Crystal	Symmetry	Case	experimental value	Theory	Remark	Average volume per atom [A^3/atom]
InN₂Sc	#166	-	-	PBEsol	-	11.8
GeOSr₃	#74	-	GeOSr3 (Pnma): volume 25.73 Å³/atom (diffraction)	PBEsol	-	25.0
B₂NP	#160	-	-	r2SCAN	-	8.8
Al₅Cu	#47	-	-	PET-OMAD-S (machine-learned potential)	-	15.2
Ca2LaTaO6	C2/m	-	-	PBEsol	-	14.1
F₆MoPb	#148	-	-	PBEsol	doubtful	19.0
Ge₂O₈SnZn₂	#12	-	-	r2SCAN	-	11.0
Se₂Te	#12	+1% axial strain in the [001] direction	-	optB88-vdW	-	28.7
Li2MgZnSb2	P-4m2	-	-	LC-ωPBE	-	21.9
AlB₂N₃	#156	-	-	PBEsol	-	7.4
HfMo₄Se₉Te	#156	-	-	rVV10	-	22.4
In₂Sc₂Zr	#139	-	-	AM05	-	22.7
CuAsN2	I-42d	-	-	PET-OMAD-S (machine-learned potential)	-	11.2
monoclinic hafnia	#14	P = 2 GPa	HfO2 (P21/c) at ambient pressure: volume 11.53 Å³/atom (diffraction)	HSE06	-	11.2
LuNOZn	#123	-	-	r2SCAN	-	11.9
As₂In₃P	#44	-	-	PET-MAD-S 1.6 (machine-learned potential)	-	27.5